DFT results

compound; space group; method; result; expt.
V2GeC; P63/mmc; vdW-DF3-opt2; "isotropic shear modulus 105 GPa; isotropic Young's modulus 266 GPa; isotropic Poisson's ratio 0.265; elastic constant C11 297 GPa; elastic constant C12 128 GPa; elastic constant C13 139 GPa"; -
cubic cadmium sulfide; F-43m, #216; MS2; volume 25.2 Å³ per atom; volume = 24.81 Å³/atom (diffraction)
anosovite-type tantalum(V) nitride; -; r2SCAN; cohesive energy 7.25 eV per atom; -
Sm2Mn3Sb4S12; C2/m; r2SCAN+rVV10; volume 21.6 Å³ per atom; volume = 22.05 Å³/atom (293 K, diffraction)